DFT results

compound  symmetry  case  functional  volume [Å³ per atom]  expt.
ordered Zr₀.₂₅Ti₀.₇₅O₂  C222, #21  -  LDA+U  12.1  -
cubic AlAs  -  -1% (001) biaxial strain  GGA-PBE  23.3  unstrained AlAs (F-43m): volume 22.67 Å³/atom (diffraction)